First-principles data

DFT (r2SCAN) gives ordered ZnSe0.5S0.25Te0.25 in I-42m an elastic Debye temperature of 283.6 K.

In experiments on TaPtSi (Pnma), the Debye temperature is 318 K (polycrystal, calorimetric, low-temperature specific heat). hybrid DFT (HSE06) predicts that TaPtSi (tantalum platinum silicide) in P21/m has an elastic Debye temperature of 347.3 K.

DFT (r2SCAN) gives Al6Co6Li6Nb4TaV in P1 an elastic Debye temperature of 533.1 K.

DFT (PBEsol) gives GeO5Sc2 in I41/amd an elastic Debye temperature of 632.7 K.